DFT results

Calculations on rhombohedral ZnAlPTe (space group R3m, no. 160) with PET-OMat-S (machine-learned potential) (remark: without LO-TO splitting) yield a maximum zone-center phonon frequency (no LO-TO splitting) of 383 cm-1.
With PBEsol, we obtain for zinc-blende Si0.5Ge0.5 (space group F-43m, no. 216) (+1.2% uniaxial strain along [001]) (remark: without LO-TO splitting) a maximum zone-center phonon frequency (no LO-TO splitting) of 408 cm-1. Experiment gives Si0.5Ge0.5 (diamond-type random alloy, Fd-3m) a highest zone-centre phonon of 490 cm⁻¹ (film, 300 K, Raman scattering).
With r2SCAN, we obtain for tetragonal NiSn4 (space group I4/mmm, no. 139) (+2.4% biaxial strain in the (001) plane, other dimensions held) (remark: without LO-TO splitting) a maximum zone-center phonon frequency (no LO-TO splitting) of 152 cm-1.
With PBEsol, we obtain for tetragonal YCuP2 (space group I-4m2, no. 119) (remark: without LO-TO splitting) a maximum zone-center phonon frequency (no LO-TO splitting) of 438 cm-1.
With r2SCAN, we obtain for rhombohedral BaMgC2O6 (space group R-3, no. 148) (on the lattice of SrMgC2O6) (remark: without LO-TO splitting) a maximum zone-center phonon frequency (no LO-TO splitting) of 1502 cm-1.
Calculations on tetragonal Fr2NbSeCl5 (space group I4mm, no. 107) (+1.5% uniaxial strain along [001]) with PBEsol (remark: without LO-TO splitting) yield a maximum zone-center phonon frequency (no LO-TO splitting) of 334 cm-1.
Calculations on Li5PS (space group P4/mmm) with r2SCAN+D3(BJ)-ATM (remark: without LO-TO splitting) yield a maximum zone-center phonon frequency (no LO-TO splitting) of 501 cm-1.
With PBEsol, we obtain for trigonal CsRb2At3 (space group P-3m1, no. 164) (-0.5% biaxial strain in the (0001) plane) (remark: without LO-TO splitting) a maximum zone-center phonon frequency (no LO-TO splitting) of 81 cm-1.